First-principles data

| Formula | Space group | System | Theory | Remark | Result | experiment |
|---|---|---|---|---|---|---|
| YHf₃N₄ | P6₃/mmc | - | r2SCAN | - | formation energy -1.91 eV/atom | - |
| Ho6Ni13Ga3 | Cmcm | - | r2SCAN | 4f moments left out; the magnetic order is undecided | net magnetic moment 0.03 μB/atom | - |
| ThAl3 | P63/mmc | - | r2SCAN | - | formation energy -0.43 eV/atom | formation enthalpy -26.7 kcal/mol, or -0.289 eV/atom (298 K) |
| Cd(OH)F (cadmium hydroxyfluoride) | P6₃mc | - | r2SCAN+rVV10 | - | formation energy -1.67 eV/atom | - |
| GaAl2N3 | Cmc21 | C on N's site | the study of a defect (r2SCAN+rVV10, against HSE06's band edges) | - | defect's formation energy in mid-gap, under the growth that favours it 2.37 eV | - |
| Ga₂Al₄O₉ | P3̄c1 | - | r2SCAN | - | energy above competing phases 13 meV/atom | - |
| Mn₂Pt₅Cu | Cmmm | - | r2SCAN | - | largest atomic moment 4.02 μB; magnetisation 0.89 T; size of the spin polarisation at Fermi level 17 %; lead of parallel spins over the best other order 9 meV per magnetic atom | - |
| CrFe₂Pt₄ | I4/mmm | - | r2SCAN | - | net magnetic moment 0.00 μB/atom | - |
| TeO₃ (tellurium trioxide) | Im3̄ | - | HSE06 | - | calculated least direct gap 2.79 eV; calculated band gap with spin-orbit coupling 2.78 eV; density 6.06 g/cm³; energy above competing phases 35 meV/atom | TeO3 (R-3c): optical gap 3.1 eV (at an unstated temperature, by diffuse reflectance), density 5.07 g/cm³ |
| SiC (silicon carbide) | Cmc2₁ | - | HSE06 | - | calculated least direct gap 3.34 eV; density 3.21 g/cm³; energy above competing phases 83 meV/atom | SiC (cubic, F-43m): smallest direct gap 6.0 eV (300 K); SiC (phase not stated): density 3.21 g/cm³ (pore-free) |
| NaSc₂Ti₄Nb₄N₁₁ | P3̄m1 | - | r2SCAN | - | formation energy -1.69 eV/atom | - |
| TiAg₂Al₅ | P4/mmm | - | r2SCAN | - | shear modulus 72 GPa; Young's modulus 178 GPa | - |
| ordered TiGe₀.₅Si₀.₅ | Pmn2₁ | - | r2SCAN | - | density 5.32 g/cm³; energy above competing phases 30 meV/atom; cohesive energy 5.17 eV/atom; states at Fermi level 0.23 per eV per atom | - |
| alpha-Ti(HPO₄)₂·H₂O | - | - | r2SCAN+rVV10 | - | formation energy -2.12 eV/atom | - |
| Al7Te10 | R32 | - | r2SCAN+rVV10 | - | bulk modulus 24 GPa | - |
| Ag2GaO3 | C2/m | - | r2SCAN | - | largest atomic moment 0.69 μB; magnetisation 0.00 T; lead of parallel spins over the best other order -4 meV per magnetic atom | - |